Simulation summary

formula & symmetry & case & theory & remark & result & expt. \\
\hline
SnGe3 & P3m1 & (11-20) surface, 6.2 Å film, hydrogen-capped & PET-OMAD-S (machine-learned potential) & - & γ (relative to bulk and molecular H$_2$) 0.329 J m-2 & - \\
Ba2HgBi2 & Ibam & - & PBE & - & density of states within about 0.4 eV of the Fermi energy 0.240 states/eV per atom & - \\
PbSn4Se5 & I4/mmm & (100) surface, 8.6 Å film & HSE06 & - & theoretical direct gap E$_g$,dir 1.352 eV & - \\
ZrVCoSi$_2$ (zirconium vanadium cobalt silicide) & I$\bar{4}$m2, #119 & substitutional Ge on the Si site ($\mathrm{Ge_{Si}}$), with 25% germanium & PBEsol & - & lattice parameter a 3.735 angstrom; unit cell dimension c 10.42 angstrom; ⟨d$_{NN}$⟩ (dopant site, 5-fold coordination) 2.397 angstrom; relative variation of the volume per atom 1.545 % & - \\
NiZrP$_2$ (nickel zirconium phosphide) & P4/nmm, #129 & (100) surface plane, 7.2 Å slab & AM05 & doubtful: it includes the strain energy of another functional's geometry & surface energy σ 1.89 J m-2 & - \\
SnSiO$_4$ & Pmmm, #47 & - & HSE06@PBE & - & theoretical band-gap energy 3.66 eV & - \\
cubic Pt$_3$Al & - & (111) surface plane, 6.7 Å slab & RPBE & - & density of states within about 0.2 eV of the Fermi energy 0.914 states/eV per atom & - \\
bronze-phase titanium dioxide & - & (001) surface plane, 12.5 Å slab & PBEsol & - & EA 4.38 eV & TiO2 (phase not stated): electron affinity 4 eV \\
WMoS$_4$ (tungsten molybdenum sulfide) & Pmmn, #59 & 2D form, thickness of 3 layers & PBE+D3(BJ) & - & E$_{vac}$ − E$_{VBM}$ 5.24 eV & - \\
cubic spinel germanium nitride & - & - & LDA (VWN) & - & theoretical band-gap energy 2.08 eV & - \\
WMoO4 & Cm & - & r2SCAN+rVV10 & doubtful & conduction-band effective mass 0.64 mₑ & - \\
hexagonal-diamond germanium & - & (11$\bar{2}$0) surface plane, slab thickness 12.2 Å, H-passivated & PBE & - & E$_{vac}$ − E$_{VBM}$ 4.38 eV & - \\
Sn$_5$C$_3$ (tin carbide) & P$\bar{4}$3m, #215 & - & r2SCAN & - & density of states within about 0.4 eV of the Fermi energy 0.226 states/eV per atom & - \\
Li-Ir-Ga compound LiIrGa$_2$ & - & (110)-oriented film, around 8 angstroms thick, outermost lithium swapped out for cadmium & r2SCAN+rVV10 & - & work function Φ 4.25 eV & - \\
MgZnSSe & P3m1, #156 & (11$\bar{2}$0) surface plane, 6.0 Å slab & PBEsol & - & E$_{vac}$ − E$_{VBM}$ 6.05 eV & - \\
BaSnO2 & P21/c & - & PBEsol & - & direction-averaged hole mass m$_h$ (harmonic mean) 0.767 mₑ; G$_H$ 26.23 GPa; Young's modulus E in the Hill approximation 67.97 GPa & - \\
Nb2FeNiS2 & Pm & - & PET-OMat-S (machine-learned potential) & doubtful: it relaxed to a cell whose proportions differ from the given one's by over 8% & bulk modulus K 128 GPa & - \\
Al2SiO5 & Cmcm & (001) surface, 13.6 Å film & PBEsol & - & average nearest-neighbor distance 1.777 angstrom; height difference between the highest and lowest nuclei in the film 12.06 angstrom; minimum distance between any two atoms 1.633 angstrom & - \\
bismuth telluroiodide & P6$_3$mc, #186 & 2D form, thickness of 4 layers & rVV10 & - & direction-averaged hole mass m$_h$ (harmonic mean) 0.929 mₑ & - \\
ScYN$_2$ (scandium yttrium nitride) & P4/mmm, #123 & neutral N vacancy defect (VN) (next to 2 Sc and 4 Y), supercell size: 32 atoms & LDA & - & theoretical highest occupied to lowest unoccupied eigenvalue gap 0.000 eV & - \\
nickel monosilicide & Pmmn, #59 & (100) surface plane, 8.9 Å slab & r2SCAN & - & density of states within about 0.2 eV of the Fermi energy 0.355 states/eV per atom & - \\
HgCd$_2$ZnO$_4$ (mercury cadmium zinc oxide) & P3m1, #156 & (11$\bar{2}$0) surface plane, 3.5 Å slab & vdW-DF2 & - & EA 4.21 eV & - \\
TiPtSi (titanium platinum silicide) & F$\bar{4}$3m, #216 & (110) surface plane, 10.4 Å slab & revTPSS & - & EA 3.99 eV & - \\
PbSnSeTe & R3m & (11-20) surface, 8.8 Å film & PBEsol & - & E$_{vac}$ − E$_{VBM}$ 4.61 eV & - \\
TiPdSi2 & P21/m & (010) surface, 7.1 Å film & PBE & - & average nearest-neighbor distance 2.435 angstrom; height difference between the highest and lowest nuclei in the film 5.652 angstrom; minimum distance between any two atoms 2.333 angstrom & - \\
Fe-Co-Ni compound Fe$_3$Co$_2$Ni & P4/mmm, #123 & substitutional Cu on the Fe site (CuFe) (8-fold site), doped with 8.33% copper and biaxially strained by -3% in the (001) plane & PBE & - & density of states within about 0.4 eV of the Fermi energy 0.954 states/eV per atom; spin polarization around the Fermi energy -64.38 %; total spin magnetic moment of the cell 46.51 Bohr magnetons; largest local magnetic moment (spin contribution) 2.763 Bohr magnetons & - \\
orthorhombic dinickel silicide & - & (001) surface plane, 14.0 Å slab & PBEsol & - & work function Φ 4.58 eV & Ni2Si (Pnma): work function 4.79 eV (polycrystal) \\
B11 ZrAg & - & (001) surface plane, 13.1 Å slab & rev-vdW-DF2 & - & density of states within about 0.2 eV of the Fermi energy 1.053 states/eV per atom & - \\
Sn$_3$SiS$_4$Se$_4$ & P1, #1 & - & MACE-MPA-0 (machine-learned potential) & - & E$_{form}$ -0.39 eV atom⁻¹ & - \\
delta-GaSe & P63mc & sheet, 1 layer & HSE06@PBE & - & theoretical band-gap energy 2.85 eV & GaSe (P63mc): band gap 2.3 eV (film, 3 layers, 77 K, scanning tunnelling spectroscopy) \\
Ga$_4$AlP$_5$ (gallium aluminum phosphide) & Imm2, #44 & (100) surface plane, 7.8 Å slab & LDA & - & EA 4.28 eV & - \\
Sc$_5$AlN$_6$ (scandium aluminum nitride) & C2/m, #12 & (100) surface plane, 14.1 Å slab & PBE & - & EA 2.96 eV & - \\